Calculated properties

| Compound | Symmetry | System | Functional | Remark | Result | lab value |
|---|---|---|---|---|---|---|
| cubic perovskite LaMnO3 | - | at p = 2 GPa | LDA+U | - | N(E) within ~0.2 eV of E_F 0.098 states/eV per atom; electron spin polarization in an energy window around E_F 100 %; maximum local spin moment 3.792 μ_B | LaMnO3 (Pnma) at ambient pressure: ordered moment 3.7 μB (for Mn) |
| magnesium zinc oxide (MgZnO2) | R-3m, no. 166 | (0001) biaxial strain, ε = -1% | HSE06@PBE | - | calculated lowest direct bandgap 4.614 eV | MgZnO2 (alloy, P63mc): band gap 4.5 eV (film) |
| 4H-ZnS | P63mc | - | revTPSS | - | calculated lowest direct bandgap 2.191 eV | band gap 3.85 eV (4H) |
| Ag2Li2Ta3NbO12 | R3, no. 146 | (0001) biaxial strain, ε = -0.8% | PET-OMat-S (machine-learned potential) | - | energy relative to the unstrained structure 0.977 meV per atom; half-trace of the in-plane stress tensor (compression negative) -1.645 GPa | - |
| rutile SnO2 | P42/mnm | -0.75% uniaxial strain along [100] | r²SCAN | - | energy relative to the unstrained structure 0.341 meV per atom; uniaxial stress (+ tensile, − compressive) -1.004 GPa | - |
| cadmium tin oxide (CdSnO2) | P4/nmm, no. 129 | - | LDA | - | cell volume per atom 15.5 Å^3/atom | - |
| AlB3N4 | Pm, no. 6 | uniaxially strained by +2% along [100], zero transverse strain | rev-vdW-DF2 | - | mean nearest-neighbour (NN) spacing 1.555 Å; shortest Al nearest-neighbour distance 1.833 Å; longest center-to-vertex distance in the Al coordination polyhedron 1.978 Å | - |
| PbSb2Te4 | R-3m | - | SCAN | doubtful: it includes the strain energy of another functional's geometry | heat of formation -0.18 eV atom⁻¹ | - |
| Mn-Ni-Al compound MnNi6Al | P4/mmm, no. 123 | - | PBE | - | magnetization M 0.65 μB/atom | Mn0.5Al0.5Ni3 (alloy, Pm-3m): saturation moment per atom 0.465 μB (Spontaneous magnetisation extrapolated to 0 K) |
| molybdenum sulfide (MoS2) | - | nanosheet, uniaxial ε = +1.5% along the shortest lattice translation | HSE06 | - | VBM depth below vacuum 6.38 eV | - |
| In5P3As2 | R3m, no. 160 | - | GFN1-xTB (tight binding) | - | wavenumber of the lowest-lying optical phonon at the Brillouin zone centre (negative if imaginary) 23.85 1/cm | - |
| In2PAs | I-42d | +0.8% biaxial strain in the (100) plane | GFN1-xTB (tight binding) | - | cell volume per atom 27.4 Å^3/atom | - |
| Pt-Mg compound PtMg2 | Fm-3m, no. 225 | - | PBEsol | - | wavenumber of the lowest-lying optical phonon at the Brillouin zone centre (negative if imaginary) 201.8 1/cm | - |
| LaN3O6 | R3m, no. 160 | (0001) biaxial strain, ε = -3.6% | PBEsol | - | out-of-plane strain ε_⊥ for the (0001) orientation 2.956 % | - |
| NbSnSe2Te2 | - | nanosheet, biaxial in-plane strain ε = +1.2% | LDA | - | calculated band gap 0.00 eV | - |
| MgLaTl | P-62m | +1.6% uniaxial strain along [11-20] | PBEsol | - | cell volume per atom 27.9 Å^3/atom | unstrained MgLaTl (P-62m): volume 28.07 Å³/atom (diffraction) |
| scandium bismuth iron oxide (ScBi2FeO6) | R3, no. 146 | (0001) biaxial strain, ε = +1% | PBEsol | not the ground state | cell volume per atom 13.1 Å^3/atom | - |
| tantalum zirconium selenide (TaZrSe2) | P-6m2, no. 187 | - | SevenNet-0 (machine-learned potential) | - | bulk elastic modulus 80 GPa | - |
| In4TeSeS2 | - | nanosheet, uniaxially strained in-plane by -1%, normal to a shortest lattice vector | PBEsol | doubtful | hole effective mass (harmonic mean over directions) 0.297 m_e | - |
| Fe3NiB4 | Imm2 | - | SevenNet-l3i5 (machine-learned potential) | - | heat of formation -0.36 eV atom⁻¹ | - |
| 4H-SiC | - | initialized in the P63mc phase | PET-MAD-S 1.6+D3(BJ) (machine-learned potential) | - | cell volume per atom 10.2 Å^3/atom | SiC (R3m): volume 10.35 Å³/atom (diffraction) |
| alpha-Ti | P63/mmc | +2.25% uniaxial strain along [0001], other dimensions held | PET-OMAD-S (machine-learned potential) | - | energy relative to the unstrained structure 4.662 meV per atom; uniaxial stress (+ tensile, − compressive) 3.952 GPa | - |
| GeSi3O8 | P2/m, no. 10 | (001) biaxial strain, ε = -1% | LDA | - | conduction-band effective mass 0.48 m_e | - |
| magnesium zinc selenide (MgZnSe2) | R3m, no. 160 | - | PBEsol | - | mass density 4.238 g/cm³; mean nearest-neighbour (NN) spacing 2.474 Å; length of lattice vector a 4.085 Å; lattice constant c 20.14 Å; average Se-site bond length (4 nearest neighbors) 2.508 Å | - |
| thallium cadmium tin telluride (Tl2CdSnTe4) | I-42m, no. 121 | - | PBE | doubtful | direction-averaged optical dielectric constant 13.23; orientationally averaged refractive index in the long-wavelength limit 3.638 | - |
| Ta-W-Al compound TaWAl6 | P4/mmm, no. 123 | - | PBEsol | - | N(E) within ~0.2 eV of E_F 0.432 states/eV per atom | - |
| SnGe4SeTe4 | R3m, no. 160 | (0001) biaxial strain, ε = -2.4% | rev-vdW-DF2 | - | calculated lowest direct bandgap 0.504 eV | - |
| yttrium titanium oxide (YTiO3) | Pm-3m, no. 221 | - | LDA | - | bulk elastic modulus 226 GPa | YTiO3 (GdFeO3-type perovskite, Pnma): bulk modulus 163 GPa (isothermal, from high-pressure compression) |
| strontium manganese fluoride (SrMnF4) | I4/mcm, no. 140 | - | CHGNet 0.3.0 (machine-learned potential) | doubtful: the cell is unstable against strain in DFT | bulk elastic modulus 61 GPa | - |
| PbSnSSe | Amm2 | - | rev-vdW-DF2 | - | heat of formation -0.53 eV atom⁻¹ | - |
| Ta2MoVC4 | C2/m | - | MACE-MPA-0 (machine-learned potential) | without LO-TO splitting | ω_max(Γ) 652 1/cm | - |
| In2SeS | P-6m2 | -2% biaxial strain in the (0001) plane | rev-vdW-DF2 | - | calculated band gap 0.72 eV | - |